Calculated properties

- Pd₂Ni (I4/mmm): SevenNet-l3i5 (machine-learned potential) (remark: doubtful: it relaxed to a cell whose proportions differ from the given one's by over 8%) B_0 187 GPa
- LaYS₃ (Cmcm): rev-vdW-DF2 formation enthalpy -2.38 eV per atom
- V₄N₃ (I4/mmm): r²SCAN+SOC formation enthalpy -1.14 eV per atom
- Ti2AlN (P63/mmc), -2% uniaxial strain along [1-100]: hybrid DFT (HSE06) volume per atom 12.7 A^3/atom
- MoRu₂Ag (P4/mmm): MACE-MPA-0 (machine-learned potential) elastic modulus C44 83.37 GPa, Hill-averaged Poisson ratio 0.337, isotropic aggregate V_P 4.750 km/s, S-wave velocity of the polycrystalline material 2.355 km/s, elastic-constant Debye temperature T_D 316.6 K
- Mg₂ZrTi₃O₁₀ (Cm): hybrid DFT (HSE06) formation enthalpy -3.19 eV per atom
- In₅GaSe₃S₃ (P3m1): B1WC calculated smallest direct gap 1.391 eV
- In₂S₃ (C2/m), under biaxial strain of +3% in the (001) plane, other dimensions fixed: DFT (r2SCAN) E(ε) − E(0) 14.89 meV/atom, average in-plane stress (σ_xx + σ_yy)/2 (tensile > 0) 3.136 GPa
- Ti₃ZnAl₃Si₂ (P6̄2m): PBEsol+DMFT calculated bandgap 0.00 eV
- Ga₄SeTe₅ (R3̄m): hybrid DFT (HSE06) calculated bandgap 0.00 eV
- χ-WCo₃, under biaxial strain of +3% in the (101̄0) plane, other dimensions fixed: DFT (r2SCAN) avg. NN distance r_NN 2.512 angstrom, distance from tungsten to the closest atom in its first coordination shell 2.543 angstrom, maximum distance from W to its first-shell neighbors 2.602 angstrom
- ZrV3C4 (Pmm2): v2-sregTM density of electronic states g(E) within roughly 0.2 eV on either side of the Fermi level 0.520 states/eV per atom
- InGaAsSb (R3m): DFT-PBEsol volume per atom 28.6 A^3/atom
- MgCdCo2O4 (R3m): DFT-PBEsol (remark: not the ground state) net magnetization 0.73 μB/atom
- Y₂C (Cmcm): DFT-PBEsol volume per atom 22.8 A^3/atom [measured: Y2C (R-3m): volume 22.71 Å³/atom (diffraction)]
- cinnabar (HgS) (P3221): PET-OMAD-S (machine-learned potential) isotropic shear modulus μ (Hill approximation) 14.09 GPa, Hill-averaged Young's modulus 35.30 GPa, elastic modulus C11 38.22 GPa, elastic modulus C12 9.81 GPa, elastic modulus C13 18.09 GPa, elastic modulus C33 51.77 GPa [measured: C11 35.36 GPa (α (cinnabar), single crystal, constant electric field), C12 7.02 GPa (α (cinnabar), single crystal, constant electric field), C13 8.66 GPa (cinnabar, single crystal), C33 48.6 GPa (α (cinnabar))]